wurtzite beryllium telluride | DFT-PBEsol | mean atomic volume: 22 Å³ per atom
ordered Ga0.6Al0.4P0.8As0.2 (Cm), uniaxial strain ε = +1% along [001] | GLLB-SC (remark: doubtful) | conduction-band effective mass: 0.37 m_e
kieserite-type H2CoSeO5, (001) biaxial strain, ε = -2% | PET-OMat-S (machine-learned potential) | mean atomic volume: 11 Å³ per atom
FeBiO3 (R3c) | DFT-PBEsol (remark: not the ground state) | DOS within ~0.2 eV of E_F: 0.603 states/eV per atom | spin polarization near E_F: -64.05 % | largest local spin magnetic moment μ_spin: 2.794 μ_B; vs experiment: ordered moment = 3.8 μB (for Fe, approximate)
GeGa2Sb2Te7 (P3m1) | rev-vdW-DF2 | mass density: 6.369 g/cc | mean nearest-neighbour distance: 2.921 Å | cell parameter a: 4.193 Å | cell length c: 23.09 Å | ⟨d_NN⟩ (Ga site, 6-fold coordination): 2.920 Å
Au2PbSnTe4 (I-4) | DFT (LDA) (remark: doubtful) | DOS within ~0.2 eV of E_F: 0.306 states/eV per atom
GeZrO3 (Pm-3m), using the GeTiO3 cell parameters | DFT-r2SCAN | theoretical energy band gap: 2.1 eV
Hg4SnSe4Te (R3m) | rev-vdW-DF2 | mass density: 8.950 g/cc | mean nearest-neighbour distance: 2.880 Å | cell parameter a: 4.158 Å | cell length c: 50.72 Å | ⟨d_NN⟩ (Hg site, 3-fold coordination): 2.852 Å
YCrB3C (Pbam) | DFT-PBE | largest local spin magnetic moment μ_spin: 0.550 μ_B
Ti2NbVO8 (Pmmm) | DFT-r2SCAN | DOS within ~0.4 eV of E_F: 0.325 states/eV per atom | spin polarization near E_F: 64.10 % | largest local spin magnetic moment μ_spin: 1.139 μ_B
KYMo2O6 (P4/mmm) | DFT-r2SCAN | DOS within ~0.2 eV of E_F: 0.353 states/eV per atom
G-phase Zr6Co16Ge7 | DFT-PBE | largest local spin magnetic moment μ_spin: 0.000 μ_B
Mg3FeTe4 (P-4m2), (110) biaxial strain, ε = +2.4% | DFT (LDA) | cell parameter a: 4.393 Å | cell length c: 12.70 Å | mass density: 4.338 g/cc | mean nearest-neighbour distance: 2.682 Å | d_min(Te–first shell): 2.546 Å | first-shell Te bond distance (max.): 2.784 Å
Fe2PtNi9 (P4/mmm) | DFT-PBEsol | DOS within ~0.4 eV of E_F: 1.073 states/eV per atom | spin polarization near E_F: -50.63 % | largest local spin magnetic moment μ_spin: 2.805 μ_B
ordered Sn0.4Si0.1Ge0.5 (Imm2), (001) biaxial strain, ε = +3% | DFT-PBE | DOS within ~0.2 eV of E_F: 0.116 states/eV per atom | ΔE vs. the undeformed cell: 12.47 meV per atom | average of the two in-plane principal stresses (tension taken as positive): 2.259 GPa
Na2Pt (P63/mmc), +0.5% biaxial strain in the (10-10) plane | DFT-PBE (remark: without LO-TO splitting) | top zone-centre optical mode: 217 cm⁻¹
WMoTe4 (P-6m2) | rev-vdW-DF2 | cell parameter a: 3.550 Å | cell length c: 14.11 Å | mass density: 8.521 g/cc | mean nearest-neighbour distance: 2.741 Å | d_min(Mo–first shell): 2.738 Å | first-shell Mo bond distance (max.): 2.738 Å
Cd4S3Se (P3m1) | DFT-PBE (remark: doubtful) | average high-frequency dielectric constant: 6.513
berlinite aluminum orthophosphate (P3_221) | DFT-PBE | mean atomic volume: 14 Å³ per atom; vs experiment: volume = 12.86 Å³/atom (diffraction)
Ni3Fe (Pmmn), (001) biaxial strain, ε = +2% | PET-OMat-S (machine-learned potential) | ΔE vs. the undeformed cell: 8.844 meV per atom | average of the two in-plane principal stresses (tension taken as positive): 6.274 GPa
In4Se3S (R3m), at 4 GPa | PBE+D3(BJ) | volumetric strain: -9.440 %
Sr2TiSnO6 (P4/mmm), using the Sr2PbSnO6 cell parameters | DFT-PBEsol | mean nearest-neighbour distance: 2.203 Å | ⟨d_NN⟩ (Ti site, 6-fold coordination): 2.043 Å
CrFeCo2N4 (Cm), (001) biaxial strain, ε = -1% | DFT-PBEsol | DOS within ~0.2 eV of E_F: 0.705 states/eV per atom | ΔE vs. the undeformed cell: 1.518 meV per atom | average of the two in-plane principal stresses (tension taken as positive): -2.437 GPa
Ca2ScVO6 (I4/m), (001) biaxial strain, ε = +2% | DFT-PBE | lattice strain perpendicular to the (001) planes: -1.229 %